DFT results

| Crystal | Space group | Case | Theory | Remark | Result | expt. |
|---|---|---|---|---|---|---|
| NdB6 | Pm-3m | - | DFT-PBE | not the ground state | E_f -0.5 eV atom⁻¹ | formation enthalpy = -327 kJ/mol (at 298 K) |
| Al2AsSb | R3m | +0.8% biaxial strain in the (10-10) plane | DFT-PBEsol | - | ΔE vs. the undeformed cell 1.198 meV/atom; half-trace of the in-plane stress tensor (compression negative) 0.949 GPa | - |
| Cr2SnO5 | Cmc2_1 | - | PBE+U | - | V/N 14 Å³ per atom | - |
| MnFeNi6 | P4/mmm | - | DFT-PBEsol | - | net magnetization 1.2 μ_B/atom | - |
| Cd2PI | P3m1 | - | DFT-HSE06 | - | calculated direct gap Eg,dir 0.716 eV | - |
| InGaAl5As7 | Cm | -2% uniaxial strain along [010] | GFN1-xTB (tight binding) | - | ΔE vs. the undeformed cell 1.947 meV/atom; tension-positive uniaxial stress -1.428 GPa | - |
| Sc2Co3Pd3 | P6_3/mmc | - | DFT-PBE | - | E_f -0.4 eV atom⁻¹ | - |
| beta-FeB | Pnma | -1% biaxial strain in the (001) plane | DFT-PBE | - | a 5.359 Å; lattice parameter b 2.916 Å; cell parameter along the c axis 4.028 Å; mass density 7.035 g/cm³; average nearest-neighbor distance 1.953 Å; shortest B–neighbor distance in the first coordination shell 1.784 Å | FeB (Pnma): a = 5.501, b = 2.948, c = 4.06 Å (powder X-ray diffraction, on the paper's own axes); unstrained FeB (Pnma): density = 6.75 g/cm³ |
| Cd2Zn3S4Se | R3m | -3.6% biaxial strain in the (0001) plane, other dimensions held | DFT-PBEsol | - | directional harmonic mean hole mass ⟨1/mh*⟩⁻¹ 0.339 m₀; ΔE vs. the undeformed cell 29.50 meV/atom; half-trace of the in-plane stress tensor (compression negative) -6.135 GPa | - |
| γ-MoC | P-6m2 | - | PET-MAD-S 1.6 (machine-learned potential) | without LO-TO splitting | highest-frequency Γ mode without LO–TO splitting 542 cm⁻¹ | - |
| In2Te5 | I4/m | - | DFT-PBEsol | - | conduction-band effective mass 0.30 m₀ | - |
| rutile CrO2 | P42/mnm | - | DFT (LDA) | - | density of states N(E) averaged over approximately EF ± 0.2 eV 0.257 states/eV per atom; DOS spin polarization near EF 99.12 %; maximum local spin moment 1.950 Bohr magnetons | - |